Simulation summary

La2GeH2 [P-3m1], temperature: 300
functional: Boltzmann equation in r2SCAN
remark: without scattering by electrons
directionally averaged lattice contribution to the thermal conductivity at 300 K (DFT, r2SCAN): 5.61 W/mK
smallest eigenvalue of the κL tensor at 300 K (r2SCAN-BTE): 4.99 W/mK
ratio of maximum to minimum directional lattice thermal conductivity at 300 K from the Boltzmann transport equation with the r2SCAN functional: 1.19

Mg2InSn3 [Cmmm], start: r²SCAN
functional: G₀W₀@r2SCAN
τe at 2 eV (G₀W₀): 10.4 fs
hot-electron inelastic mean free path at 2 eV calculated with G0W0: 10.4 nm
hot-hole lifetime at 2 eV (G0W0): 8.8 fs
hot-hole inelastic mean free path λh at 2 eV from one-shot GW: 8.9 nm
hot-electron inelastic mean free path at 5 eV calculated with G0W0: 2.3 nm

La3Cu2 [R-3], (11-20) slab
functional: DFT (r2SCAN)
surface energy σ: 0.86 J/m2

HoFeO3 [Pnma]
functional: r2SCAN+U
crystal density: 8.01 g/cm3
formation energy with respect to competing phases: -16 meV per atom
lab value: density = 7.956 g/cm³ (single crystal, X-ray density, X-ray diffraction)

Cd4OS3 [Pmn21], (210) slab
functional: DFT (r2SCAN)
surface energy σ: 0.48 J/m2

Zr4BN2 [R-3m]
functional: DFT (r2SCAN)
remark: the magnetic order is undecided
net magnetization: 0.05 μB/atom

PtAu7 [Fm-3m]
functional: a learned potential, quasi-harmonic to first order, on a structure that the potential relaxed and DFT didn't
αL (directional avg., 300 K, ML potential): 12.0 ppm/K
mean linear thermal expansion coefficient from 300 to 1000 K predicted by a machine-learning potential: 12.2 ppm/K
mean Grüneisen constant at 300 K using a machine-learned force field: 2.78
constant-volume temperature derivative of pressure at 300 K from a machine-learned force field: 6.81 MPa/K
linear thermal expansion coefficient along the a axis at 300 K from a machine-learning potential: 12.0 ppm/K
αb (300 K, MLIP): 12.0 ppm/K

CuFe2V3O12 [P-1]
functional: HSE06, on the structure from r2SCAN+U
optical dielectric constant ε∞ calculated with HSE06: 5.15

Mg2CdSeS2 [Cmc21], (100) surface
functional: r2SCAN+rVV10
surface energy σ: 0.58 J/m2

InAl2P3 [Imm2]
functional: r2SCANh
net magnetization: 0.00 μB/atom

wurtz-stannite AgCd2GaS4
functional: derived from AMSET without the carriers' screening of phonons (r2SCAN's bands fitted to HSE06's, with spin-orbit coupling), and from the phonons' Boltzmann equation (r2SCAN)
figure of merit zT at 600 K and optimal electron doping, with κl scaled from its 300 K value: 0.204

In7Te10 [R32]
functional: an optimally tuned hybrid (PBE-based, with a spin-orbit correction)
calculated band gap indirectness (E_dir − Eg) from the optimally tuned hybrid: 0.00 eV

A15 Mo3Pt [Pm-3n]
functional: DFT (r2SCAN)
root-mean-square Fermi speed ⟨v_F²⟩^(1/2): 3.80 10⁵ m/s
ħω_p,a: 4.82 eV
plasma frequency along the b axis: 4.82 eV
Drude plasma frequency for E ∥ c: 4.82 eV

Mn6Fe7 [I4/mmm]
functional: DFT (r2SCAN)
largest atom-resolved magnetic moment: 3.81 Bohr magnetons
magnetic polarization J: 0.00 T
spin polarization ratio at the Fermi energy (absolute value): 0.00 %
min(E_non-FM) − EFM: -117.4 meV per magnetic atom

chalcopyrite ZnSnP2 [I-42d], temperature: 300
functional: DFT (PBEsol)
c-axis lattice thermal conductivity at 300 K (BTE, PBEsol): 40.38 W/mK
lab value: thermal conductivity = 4.2 W/(m K) (polycrystal, 300 K, flash thermal diffusivity)

AgReF6 [P42/mcm]
functional: DFT (r2SCAN)
average volume per atom: 14.5 A^3/atom

Ba3B2N4 [P212121]
functional: a photodiode's simulation (drift-diffusion, with HSE06's gap and AMSET on r2SCAN's bands)
bandwidth-efficiency product: 0.00 GHz
QE (λ = 355 nm): 0.00 %

Gd3FeO6 [Cmc21], temperature: 300, mass of: Gd, mass: 89.0
functional: Boltzmann equation in r2SCAN, with Gd's mass set to 89
mean phonon Γ/ω at 300 K (r2SCAN BTE, atomic mass of one species altered): 1.98 %
share of κ_lat due to interband phonon tunnelling at 300 K (r2SCAN, Boltzmann equation, mass substitution on one element): 8.88 %
four-phonon contribution to the total scattering rate of heat-carrying phonons at 300 K with one element's mass modified (BTE, r2SCAN): 4.2 %
mean free path above which phonons carry half of the heat at 300 K (Boltzmann transport equation, r²SCAN, altered mass for one element): 50.7 nm

AgCuHgSiS4 [Pc]
functional: r2SCAN+rVV10
formation energy from the elements: -0.46 eV per atom

BaNi2F6 [Pnma], (211) slab
functional: r2SCAN+U
surface energy σ: 0.64 J/m2

Mn2Fe3Al4 [P-3m1]
functional: DFT (PBEsol)
remark: the magnetic order is undecided
net magnetization: 0.00 μB/atom

FeVMoO7 [P-1]
functional: derived from displacements and Berry phases for the dielectric response (r2SCAN+U)
mean infrared-active phonon frequency: 242 cm^-1

Zr2SiN [P63/mmc]
functional: PBEsol with the coupling to phonons
Sommerfeld coefficient: 5.96 mJ/(mol K²)

TiTe4 [P4/mcc]
functional: r2SCAN+rVV10
average volume per atom: 29.3 A^3/atom